1. LaScIn2O6 (space group R-3), +0.8% uniaxial strain along [11-20]: PBEsol0 theoretical band gap 5.0 eV
2. La2NiAg (space group R3m): PBEsol bulk modulus 53 GPa
3. SrWO4 (space group P2/c): PET-OMAD-S (machine-learned potential) bulk modulus 84 GPa [expt.: SrWO4 (scheelite, I41/a): bulk modulus = 63 GPa (powder, ADXRD in diamond-anvil cell)]
4. RuAu (space group P-3m1): r2SCAN density 15.81 g/cm³, mean distance to the nearest neighbour 2.651 Å, lattice constant a 2.779 Å, lattice constant c 9.359 Å, mean distance from the Ru site to its 12 nearest neighbours 2.744 Å
5. Ca2MgY (space group P4mm): PBEsol resistivity at 300 K 91 μΩ cm
6. Ge3TaC (space group Pm-3m): PBEsol theoretical band gap 0.0 eV
7. Li2Cu2TiS4 (space group I-42m): BLYP formation energy -1.1 eV per atom
8. CrB-type YGe: PET-OMAD-S (machine-learned potential) formation energy -1.0 eV per atom
9. CaMnAgGe2 (space group F222): HSE06 density of states within about 0.4 eV of the Fermi level 0.224 states/eV per atom, spin polarisation near the Fermi level 0.15 %, largest spin moment on one atom 4.350 μB, energy of mixing from CaAg2Ge2 and CaMn2Ge2 in the I4/mmm structure -28.62 meV/atom
10. BaHgSe2 (space group Amm2): HSE06 theoretical band gap 2.0 eV [expt.: BaHgSe2 (Pmc21): band gap = 1.56 eV (optical diffuse reflectance spectroscopy)]
11. SrScCuTe3 (space group P21/m): PET-OMat-S (machine-learned potential) formation energy -1.1 eV per atom
12. rhombohedral BFO, -2% biaxial strain in the (10-10) plane: HSE06 (remark: without LO-TO splitting) highest zone-center phonon frequency 685 cm⁻¹ [expt.: unstrained BiFeO3 (R3c): highest zone-centre phonon = 598.84 cm⁻¹ (E mode, highest Raman-active mode)]
13. MgPt2 (space group P-62m): PBEsol density of states within about 0.2 eV of the Fermi level 0.445 states/eV per atom, Drude plasma energy (mean over directions) 5.369 eV, Drude plasma energy (in the basal plane) 5.718 eV, Drude plasma energy (along c) 4.592 eV, resistivity times mean free path, ρλ (mean over directions) 10.90 10⁻¹⁶ Ω m², resistivity times mean free path, ρλ (in the basal plane) 9.844 10⁻¹⁶ Ω m²
14. SbP3 (space group R3): r2SCAN volume 23 Å³ per atom
15. InAl2GaBAs5 (space group Cm): PBEsol volume 22 Å³ per atom
16. ScRhCuAl (space group F-43m): PET-OMAD-S (machine-learned potential) formation energy -0.7 eV per atom
17. IrCu2Zn (space group I4/mmm): PBEsol volume 13 Å³ per atom
18. cadmium cyanamide (space group I-4m2): r2SCAN-L hole mass (harmonic mean over directions) 0.969 m_e
19. ordered Sr0.5Ba0.5 (space group Pm-3m): PBEsol electron-phonon coupling constant λ 0.187, electrons' mean free path at 300 K 14.06 nm
20. ordered Cd0.5Hg0.5S (space group I-42d): vdW-DF3-opt2 formation energy -0.4 eV per atom
21. Mg4Zn3CdIn4 (space group P-43m): optB88-vdW (remark: doubtful: it includes the strain energy of another functional's geometry) formation energy -0.1 eV per atom
22. cobalt monosilicide (space group Immm): PBEsol formation energy -0.6 eV per atom [expt.: CoSi (P213): formation enthalpy = -100.4 kJ/mol (298 K)]
23. C2INO (space group P-1), at 4 GPa: rMGGAC theoretical band gap 1.8 eV
24. Sr3PBr3 (space group Pm-3m): HSE06 theoretical band gap 2.3 eV
25. Hf2TiSe4Te2 (space group P3m1): rVV10 volume 27 Å³ per atom
26. Al3PAsSb (space group C222): HSE06 mean electron effective mass 0.24 electron masses
27. Sn7Ge3PbSi (space group P3m1), at 1.5 GPa: LDA volume 28 Å³ per atom
28. YTlGeI6 (space group P312): r2SCAN formation energy -1.2 eV per atom
29. FeGa (space group P6/mmm): MACE-MPA-0 (machine-learned potential) formation energy -0.2 eV per atom
30. CuAu3Sn4Sb4 (space group P-43m): AM05 theoretical band gap 0.0 eV
31. VNi5 (space group F-43m), on the lattice of ZrNi5: LDA density of states within about 0.2 eV of the Fermi level 0.938 states/eV per atom
32. In2AlP2As (space group Cm), at 1 GPa: PBEsol volume 24 Å³ per atom